Calculated properties

orthorhombic HfTa5Mo6 (Immm, #71)
functional: DFT (PBEsol)
rigidity modulus: 75 GPa
E-modulus: 202 GPa

monoclinic Zr8O3N (C2/m, #12)
functional: r2SCAN meta-GGA
rigidity modulus: 100 GPa
E-modulus: 252 GPa

Hf3OsCu2 (P-3m1)
functional: DFT (PBEsol)
rigidity modulus: 62 GPa
E-modulus: 166 GPa

orthorhombic SmFe2B6 (Immm, #71)
functional: r2SCAN meta-GGA
rigidity modulus: 170 GPa
E-modulus: 400 GPa

AgIn3As2Se2 (P-4m2)
functional: r2SCAN+rVV10
rigidity modulus: 18 GPa
E-modulus: 50 GPa

tetragonal Fe3Co4Ga (P4/mmm, #123)
functional: r2SCAN meta-GGA
rigidity modulus: 114 GPa
E-modulus: 290 GPa

Pt2Cu13 (P-1)
functional: r2SCAN meta-GGA
rigidity modulus: 54 GPa
E-modulus: 147 GPa

tetragonal Zr3Rh (I-42m, #121), spin-restricted
functional: r2SCAN meta-GGA
rigidity modulus: 14.4 GPa
E-modulus: 41.5 GPa

Ti2AlN (P63/mmc)
functional: r2SCAN meta-GGA
rigidity modulus: 130 GPa
E-modulus: 310 GPa
measured: shear modulus 112 GPa (ultrasonic pulse echo), Young's modulus 285 GPa (211 MAX phase)

trigonal YCrTeO6 (P-31c, #163)
functional: r2SCAN meta-GGA
rigidity modulus: 80 GPa
E-modulus: 205 GPa

monoclinic Zn3Al2Te6 (C2, #5)
functional: r2SCAN+rVV10
rigidity modulus: 23 GPa
E-modulus: 58 GPa

orthorhombic Y3GaSi3 (Cmcm, #63)
functional: r2SCAN meta-GGA
rigidity modulus: 55 GPa
E-modulus: 135 GPa

tetragonal Fe31Pd32Sb (I4/mmm, #139)
functional: r2SCAN meta-GGA
rigidity modulus: 72 GPa
E-modulus: 190 GPa

orthorhombic Y11Al20RuO48 (F222, #22)
functional: r2SCAN meta-GGA
rigidity modulus: 108 GPa
E-modulus: 271 GPa

UNi (I213)
functional: r2SCAN meta-GGA
rigidity modulus: 73 GPa
E-modulus: 192 GPa

trigonal Mg3Au (P-3c1, #165)
functional: r2SCAN meta-GGA
rigidity modulus: 35 GPa
E-modulus: 88 GPa

monoclinic LiBa2In3 (Cm, #8)
functional: r2SCAN+rVV10
rigidity modulus: 17 GPa
E-modulus: 42 GPa

tetragonal Hf4ZrMnSb2 (I4/mcm, #140)
functional: r2SCAN meta-GGA
rigidity modulus: 61 GPa
E-modulus: 157 GPa

cubic Hf6Pd7Al16 (Fm-3m, #225)
functional: r2SCAN meta-GGA
rigidity modulus: 89 GPa
E-modulus: 222 GPa

calcite-type cadmium carbonate
functional: r2SCAN meta-GGA
rigidity modulus: 36 GPa
E-modulus: 97 GPa

monoclinic Ge2SiO6 (C2/c, #15)
functional: r2SCAN meta-GGA
rigidity modulus: 20 GPa
E-modulus: 49 GPa

Er2Ni3In5 (Cmc21)
functional: r2SCAN meta-GGA
rigidity modulus: 31 GPa
E-modulus: 85 GPa

orthorhombic sodium iron trifluoride (Cmcm, #63)
functional: r2SCAN+U
rigidity modulus: 27 GPa
E-modulus: 72 GPa

orthorhombic Ba3Ag4Bi4 (Immm, #71)
functional: r2SCAN meta-GGA
rigidity modulus: 25 GPa
E-modulus: 63 GPa

Heusler Ni2ZrGa (Fm-3m)
functional: DFT (PBEsol)
rigidity modulus: 28 GPa
E-modulus: 80 GPa

monoclinic Zr5As2Te4 (C2/m, #12)
functional: r2SCAN meta-GGA
rigidity modulus: 41 GPa
E-modulus: 105 GPa

kappa-Zr9Mo4O3
functional: r2SCAN meta-GGA
rigidity modulus: 72 GPa
E-modulus: 190 GPa

orthorhombic LiInSnO4 (Imma, #74)
functional: r2SCAN+rVV10
rigidity modulus: 61 GPa
E-modulus: 154 GPa

orthorhombic calcium azide (Fddd, #70)
functional: r2SCAN meta-GGA
rigidity modulus: 26 GPa
E-modulus: 67 GPa

tetragonal Ag2GaBS4 (I-4, #82)
functional: r2SCAN+rVV10
rigidity modulus: 17 GPa
E-modulus: 48 GPa

hexagonal Ti5Sn3 (P6_3/mcm, #193)
functional: DFT-LDA
rigidity modulus: 55 GPa
E-modulus: 144 GPa

rhombohedral Sc2InS (R-3m, #166)
functional: r2SCAN meta-GGA
rigidity modulus: 46 GPa
E-modulus: 117 GPa